First-principles data

PBEsol+U gives hcp La (space group #194) a volume of 34.5 Å³ per atom. Experimentally, La (Fm-3m) has a volume of 37.13 Å³/atom (diffraction).
DFT-HSE06 predicts that Ir2MoIn (space group #123) has a volume of 15.5 Å³ per atom.
PET-OMat-S (machine-learned potential) gives AlGa2AgLa (space group #119) a volume of 20.8 Å³ per atom.
DFT-PBEsol predicts that Ga2GeN (space group #194) (pressurized to 3 GPa) has a volume of 13.5 Å³ per atom.
PET-OMat-S+D3(BJ) (machine-learned potential) gives ZrHf3O8 (space group #166) (pressurized to 15 GPa) a volume of 10.2 Å³ per atom.
r2SCAN+rVV10 gives r-BN (pressurized to 3 GPa) a volume of 8.3 Å³ per atom. Measurements on BN (F-43m) at ambient pressure find a volume of 5.91 Å³/atom (diffraction).
DFT-HSE06 gives RuZr2Ge2 (space group #127) (-1% [110] uniaxial strain) a volume of 17.2 Å³ per atom.
DFT-PBEsol predicts that TaInMn2O6 (space group #146) has a volume of 11.6 Å³ per atom.